First-principles data

GGA-PBE predicts that Cu2NiCoTi4 [P4mm, no. 99] ((110)-plane biaxial strain: +3.6%) has a net magnetization of 0.15 μB/atom.

GGA-PBE predicts that CuPt-ordered Ga2AsSb [R3m] has an E_form of -0.22 eV/atom.

r²SCAN predicts that ZrHfN2 [P4/mmm, no. 123] ((001)-plane biaxial strain: +0.8%) has a lowest ω_opt(Γ) (< 0 if imaginary) of 173.3 cm⁻¹.

DFT-LDA predicts that AlYGe [Cmcm, no. 63] has an average DOS within approximately ±0.2 eV of the Fermi level of 0.267 states/eV per atom.

SCAN predicts that cubic SnSrO3 [Pm-3m, no. 221] has a lowest ω_opt(Γ) (< 0 if imaginary) of 77.49 cm⁻¹.

GGA-PBEsol gives PtCo3Fe4 [Cmmm, no. 65] (-2% [010] uniaxial strain) an average DOS within approximately ±0.2 eV of the Fermi level of 0.926 states/eV per atom, a spin polarization near the Fermi level of -56.52 %, a maximum spin magnetic moment on a single atom of 2.695 Bohr magnetons, an elastic strain energy of 2.088 meV atom⁻¹ and a uniaxial stress (+ tensile, − compressive) of -2.731 GPa.

r²SCAN gives RbKH2 [P4/mmm, no. 123] a lowest ω_opt(Γ) (< 0 if imaginary) of 51.10 cm⁻¹.

PBE+D3(BJ) predicts that Bi2TeI [R-3m] (+1.5% biaxial strain in the (0001) plane) has an elastic strain energy of 2.404 meV atom⁻¹ and an average in-plane stress (tensile positive) of 0.685 GPa.

GLLB-SC predicts that PAsO4 [Pnma, no. 62] ((100)-plane biaxial strain: -1%) has a harmonic average of the effective mass of holes over crystal directions of 2.542 m0.

MACE-MPA-0 (machine-learned potential) predicts that rock salt CdO has a Hill shear modulus of 42.15 GPa, a VRH-averaged elastic modulus E of 113.5 GPa, an elastic tensor component C11 of 179.1 GPa, an elastic tensor component C12 of 94.88 GPa, an elastic tensor component C44 of 42.17 GPa and a Hill-averaged Poisson ratio of 0.346.

GGA-PBEsol gives 211 MAX phase AlV2C (under 3 GPa) an average DOS within approximately ±0.2 eV of the Fermi level of 0.534 states/eV per atom.

WC predicts that WTiHfN3 [P3m1, no. 156] has an average DOS within approximately ±0.2 eV of the Fermi level of 0.435 states/eV per atom.

DFT-LDA predicts that ZrV4N5 [R-3m, no. 166] has an average DOS within approximately ±0.2 eV of the Fermi level of 0.705 states/eV per atom.

GGA-PBE gives Fe2LaAlO6 [R3, no. 146] a maximum spin magnetic moment on a single atom of 3.427 Bohr magnetons.

r²SCAN predicts that zinc blende SiGe has an E_form of 0.01 eV/atom.

non-SCC DFTB (tight binding) gives high quartz (SiO2) ((0001)-plane biaxial strain: +1.6%) (remark: without LO-TO splitting) a maximum zone-center phonon frequency (no LO-TO splitting) of 1196 cm⁻¹. In experiments on unstrained SiO2 (rutile (stishovite), P42/mnm), the highest zone-centre phonon is 967 cm⁻¹ (Raman scattering).

GGA-PBE gives Ba3SSe2 [P-6m2] (remark: without LO-TO splitting) a maximum zone-center phonon frequency (no LO-TO splitting) of 231 cm⁻¹.

SCAN gives GdB5C [P4mm] a DOS(EF) of 0.270 states/eV per atom, a spin polarization near the Fermi level of -15.63 % and a maximum spin magnetic moment on a single atom of 6.770 Bohr magnetons.

GGA-PBE gives fcc Al a B0 of 78 GPa. When Al (Fm-3m) is measured, the bulk modulus is 72 GPa (298 K).

GGA-PBE predicts that Ca3BN3 [P4/mmm] (remark: doubtful: it includes the strain energy of another functional's geometry) has an E_form of -1.08 eV/atom.

GGA-PBEsol predicts that BiCu2S3 [P2_1/c, no. 14] (+0.75% [100] uniaxial strain) has a V/N of 21.0 Å³/atom.

GGA-PBEsol gives SnMg4GeSi2O12 [P1, no. 1] ((100)-plane biaxial strain: +1%) a theoretical minimum vertical band gap of 2.877 eV.

GGA-PBE gives Co3PtGeSi3 [Pm, no. 6] ((001)-plane biaxial strain: +1.2%) a V/N of 13.2 Å³/atom.

rSCAN gives PdNi3Si4 [Pm, no. 6] an average DOS within approximately ±0.2 eV of the Fermi level of 0.283 states/eV per atom.

LAK gives a sheet of GaSbSTe2 (remark: doubtful) a conduction band minimum below the vacuum level of 5.20 eV.

PBE+SOC gives KBiTi2O6 [Fm-3m] (at 8 GPa) (remark: doubtful) a CBM effective mass of 0.33 m0.

GGA-PBEsol gives V3Sb2Se3 [P-62m, no. 189] a net magnetization of 0.46 μB/atom.

PET-OMat-S (machine-learned potential) predicts that vacancy-ordered double perovskite Cs2SnBr6 [Fm-3m] has a polycrystalline P-wave velocity of 1.800 km s⁻¹, a transverse wave speed cT in a polycrystalline solid of 0.964 km s⁻¹ and a Debye temperature ΘD from the average sound velocity of 93.85 K.

MACE-MPA-0 (machine-learned potential) predicts that Ge3P4 [P31c, no. 159] has a V/N of 22.2 Å³/atom.

r²SCAN predicts that beta-Sn3N4 has a lowest ω_opt(Γ) (< 0 if imaginary) of 61.98 cm⁻¹.

MACE-MPA-0 (machine-learned potential) predicts that YLa3N [Pm-3m, no. 221] has a Hill shear modulus of 28.05 GPa, a VRH-averaged elastic modulus E of 70.55 GPa, an elastic tensor component C11 of 73.78 GPa, an elastic tensor component C12 of 35.82 GPa and an elastic tensor component C44 of 36.45 GPa.

optB88-vdW predicts that TaZrC [P3m1] (remark: doubtful: it includes the strain energy of another functional's geometry) has an E_form of -0.63 eV/atom.